DFT results

Compound & Space group & Case & Theory & Remark & Result & experiment \\
\hline
rhombohedral AlB4Sb5 & R3m & - & r2SCAN & - & volume 20.1 Å³/atom & - \\
trigonal ordered Cd0.5Zn0.5Te & P3m1 & - & r2SCAN & - & volume 31.8 Å³/atom & - \\
trigonal Hf3SSeTe4 & P3m1 & - & BEEF-vdW & - & energy of formation -1.01 eV/atom & - \\
wurtzite BP & - & - & PBEsol & - & volume 11.5 Å³/atom & BP (F-43m): volume = 11.77 Å³/atom (diffraction) \\
triclinic AsPO2F2 & P1 & - & rVV10 & doubtful & mean distance from As to its 3 nearest neighbours 1.847 Å & - \\
ScGeSb & P4/nmm & - & TM & - & volume 20.7 Å³/atom & - \\
tetragonal NaZnBN2 & I-4m2 & - & r2SCAN & - & calculated band gap 1.67 eV & - \\
BaLuO6I & P312 & - & r2SCAN & - & lowest optical phonon at the zone centre (negative if imaginary) 68.24 cm⁻¹; mean electronic relative permittivity 3.184; long-wavelength refractive index (mean over directions) 1.784; birefringence (extraordinary less ordinary index) -0.129 & - \\
tetragonal Li2CdSiSe4 & I-42m & - & PBEsol & - & calculated band gap 1.78 eV & - \\
sinoite (Si2N2O) & - & ε_biax = +3% in the (001) plane & vdW-DF & - & calculated band gap 5.01 eV & - \\
cubic Ba2ScSbO6 & Fm-3m & - & r2SCAN & without LO-TO splitting & top optical phonon 748 cm-1 & - \\
ilmenite-type CaSnO3 & - & ε_biax = +2% in the (0001) plane & r2SCAN & - & strain normal to the (0001) plane -1.695 % & - \\